DFT results

Formula; Symmetry; Case; Method; Remark; Result; measured
Y3MoO6; R-3; -; mBEEF; -; magnetic moment 0.30 μB/atom; -
Rb2TeO4; I4/mmm; -; RS-DDH; -; calculated energy gap 3.99 eV; -
MgTlBiCl6; P312; -; rMS-RPBEl; -; conduction-band effective mass 1.12 m0; -
Al4P3As; Amm2; -; PET-OMat-S (machine-learned potential); -; mean atomic volume 21.5 Å³ per atom; -
MgCd3SeTe3; P3m1; -; HSE06; -; ΔH_f -0.74 eV per atom; -
Ta2W2Ti; I4mm; -; MACE-MPA-0 (machine-learned potential); -; mean atomic volume 17.0 Å³ per atom; -
delafossite PdCoO2; R-3m; +3.6% shear strain between [11-20] and [0001]; HSE06; -; calculated energy gap 0.00 eV; unstrained PdCoO2 (R-3m): band gap = 0 eV (a metal, no gap)
In2GaN3; P-3m1; 5 GPa; PET-MAD-S 1.6 (machine-learned potential); -; mean atomic volume 11.3 Å³ per atom; -
cubic BaTiO3; -; -; PBEsol; -; mean atomic volume 12.6 Å³ per atom; volume = 12.86 Å³/atom (diffraction)
BaLaHf2O5; P4/mmm; -; MS1; doubtful: it includes the strain energy of another functional's geometry; ΔH_f -3.17 eV per atom; -
Al5InAs6; P-31m; under uniaxial strain of -2% in the [1-100] direction; r2SCAN; -; average lateral strain 0.641 %; -
GePb4C; Cm; -; r2SCAN; -; avg. 1NN shell distance (Pb site) 2.880 angstrom; -
CeLiGe; P6_3/mmc; -; PET-OMat-S (machine-learned potential); -; frequency of the lowest Γ-point optical mode (negative values denote imaginary frequencies) 24.66 cm⁻¹; -
Co2In2Ge; P-3m1; -; TPSS; -; DOS near E_F (about ±0.2 eV) 0.730 states/eV per atom; -
ZrMo2SiC4; P3m1; -; r2SCAN; -; ΔH_f 0.02 eV per atom; -
SrMg5N2Sb2; I4/mmm; -; LDA; doubtful: the cell and its end members may not have kept one structure; mixing energy relative to Sr3NSb and Mg3NSb in the Pm-3m structure 57.18 meV/atom; -
Ba3B2Sn3O12; P-62m; in the Ba3B2Ti3O12 lattice; WC; -; calculated lowest direct bandgap 3.539 eV; -
In2Al3GaAs4Sb2; Cm; -; MACE-MPA-0 (machine-learned potential); -; incompressibility 54 GPa; -
BaAuZn2Sn; I4mm; -; PBEsol; -; "basal-plane ρλ 14.84 10⁻¹⁶ Ω m²; product of resistivity and electron mean free path along the c direction 17.85 10⁻¹⁶ Ω m²; Poisson's ratio (Hill) 0.324; polycrystalline longitudinal sound velocity 3.397 km/s; transverse wave speed c_T in a polycrystalline solid 1.734 km/s; θ_D^el 202.4 K"; -
Sn2GeSiO8; Cmm2; -; PET-OMAD-S (machine-learned potential); -; "frequency of the lowest Γ-point optical mode (negative values denote imaginary frequencies) 116.6 cm⁻¹; Tr(κ_L)/3 at room temperature 17.37 W m⁻¹ K⁻¹; average lattice thermal conductivity of the isotopically pure crystal at room temperature 17.95 W m⁻¹ K⁻¹"; -
RbCdSbBr3Cl3; P1; +0.8% uniaxial strain along [100]; r2SCAN0+SOC; -; calculated lowest direct bandgap 4.546 eV; -
Be6S5O; P31m; (0001) biaxial strain, ε = -0.8%; r2SCAN; -; "length of lattice vector a 5.697 angstrom; c 5.452 angstrom; density 2.496 g/cm3; average distance from each atom to its closest neighbor 1.912 angstrom; shortest bond length from Be to its first coordination sphere 1.708 angstrom; maximum first-shell bond length around beryllium 2.077 angstrom"; -
SrPt5; P6/mmm; -2.4% biaxial strain in the (10-10) plane; r2SCAN; -; "DOS near E_F (about ±0.2 eV) 0.529 states/eV per atom; total energy per atom referenced to zero strain 21.15 meV/atom; average in-plane stress (tensile positive) -7.921 GPa"; -
CuAlSe2; P4_2/m; -; HSE06; -; "length of lattice vector a 6.103 angstrom; c 6.180 angstrom; density 3.585 g/cm3; average distance from each atom to its closest neighbor 2.323 angstrom; shortest bond length from Se to its first coordination sphere 2.292 angstrom; maximum first-shell bond length around selenium 2.416 angstrom"; CuAlSe2 (chalcopyrite, I-42d): density = 4.7 g/cm³